Relaxed structures from a DFT study of Si on Te's site in Te (P3121)

They can include metastable forms and reference structures, such as a clean host or a free molecule. Learned potentials proposed many of the starting structures, and made any amorphous part.

A periodic cell (SiTe53), relaxed in r2SCAN+rVV10:
54
Lattice="-13.4167 0 0 -6.7084 -11.6192 0 -6.7084 3.8731 11.8911" pbc="T T T"
Te -14.028 -8.789 0.009
Te -9.549 -8.777 0.012
Te -7.333 -4.99 0.015
Te -9.566 -1.051 0.05
Te -5.075 -1.076 0.012
Te -13.835 -1.023 0.168
Te -18.558 -9.212 0.351
Te -9.999 -3.772 1.903
Si -12.206 -0.005 1.932
Te -12.27 -7.695 1.975
Te -7.802 -7.677 2.018
Te -14.508 -3.941 1.968
Te -5.552 -3.906 1.984
Te -7.741 0.014 1.994
Te -3.296 -0.002 1.974
Te -16.738 -7.83 2.061
Te -11.761 -2.433 3.633
Te -13.748 1.034 3.806
Te -14.013 -6.634 3.936
Te -16.211 -2.867 3.932
Te -7.283 -2.84 3.948
Te -9.493 1.056 3.924
Te -5.05 1.059 3.935
Te -18.477 -6.731 3.995
Te -9.576 -6.596 3.962
Te -14.026 -8.79 5.935
Te -9.549 -8.758 5.918
Te -11.801 -4.739 5.884
Te -9.558 -1.088 5.928
Te -13.955 -0.999 5.889
Te -5.086 -1.048 5.939
Te -18.5 -8.848 5.98
Te -20.748 -4.934 5.969
Te -16.204 -4.912 5.974
Te -21.219 -7.709 7.932
Te -12.27 -7.731 7.9
Te -18.943 -3.856 7.929
Te -10.107 -3.86 7.934
Te -14.345 -3.848 7.935
Te -16.725 0.04 7.893
Te -12.263 0.011 7.944
Te -7.807 -0.037 7.933
Te -16.702 -7.766 7.962
Te -22.928 -6.662 9.915
Te -18.452 -6.713 9.896
Te -20.705 -2.812 9.883
Te -16.174 -2.844 9.864
Te -14.013 1.038 9.925
Te -9.53 0.961 9.917
Te -18.484 1.092 9.877
Te -13.921 -6.717 9.963
Te -11.787 -2.998 9.976
Te -9.634 -1.19 11.874
Te -18.495 -1.023 11.85
